Compound; Symmetry; Case; Theory; Remark; Result; lab value
RuCd2H6; Fm-3m; -; r2SCANh; -; ΔHf -0.1 eV/atom; -
Cs4NiO2Cl3; P2_1/m; -; r2SCAN+U; the magnetic order is undecided; "largest local moment 0.81 Bohr magnetons; μ_0M_s 0.03 T; energy gain of the FM state over the most stable alternative spin configuration 0.0 meV per magnetic atom"; -
Pt2SBr2; I-4m2; treated as non-magnetic; GGA-PBE; -; "volumetric mass density 7.31 g/cm³; crystal binding energy relative to isolated atoms 3.71 eV/atom"; -
nickel oxyhydroxide; Cmc2_1; -; HSE06; -; net magnetic moment μ 0.0 Bohr magnetons per atom; -
K2SnGeF6; Pm; -; rev-vdW-DF2; -; ΔHf -2.6 eV/atom; -
Ba2NiRuO6; Fm-3m; -; r2SCAN+U; -; ΔHf -2.1 eV/atom; -
orthorhombic carnegieite NaAlSiO4; -; -; DD-r2SCANH; -; minimum direct energy gap less the fundamental gap with the dielectric-dependent hybrid DD-r²SCANH 0.00 eV; -
zirconium silicon sulfide; P4/nmm; -; GGA-PBE; -; "shear modulus μ 87.8 GPa; E-modulus 214 GPa"; -
Cs2BaPbF6; R3; -; r²SCAN; -; "volumetric mass density 5.13 g/cm³; crystal binding energy relative to isolated atoms 4.29 eV/atom"; -
Dy3In14Mo4S32; R3m; -; r²SCAN; -; "volumetric mass density 4.81 g/cm³; E_hull (compound itself excluded from the hull) 63 meV/atom"; -
CsMoF4; P1; -; r²SCAN; -; "volumetric mass density 4.02 g/cm³; E_hull (compound itself excluded from the hull) 50 meV/atom; crystal binding energy relative to isolated atoms 4.41 eV/atom"; -
rock-salt CsBr; Fm-3m; -; r²SCAN; -; average volume per atom 49 Å^3/atom; -
chromium monoboride; Cmcm; -; GGA-PBE; -; bulk modulus B0 301 GPa; bulk modulus 269 GPa (powder, X-ray diffraction under hydrostatic compression)
Na2CdSi; P6_3/mmc; -; r²SCAN; -; average volume per atom 23 Å^3/atom; -
Na2CdGe2S6; Fdd2; -; r2SCAN+rVV10; -; calculated min. direct gap 2.73 eV; -
CoAuS2; R-3m; -; GGA-PBE; -; ΔHf -0.4 eV/atom; -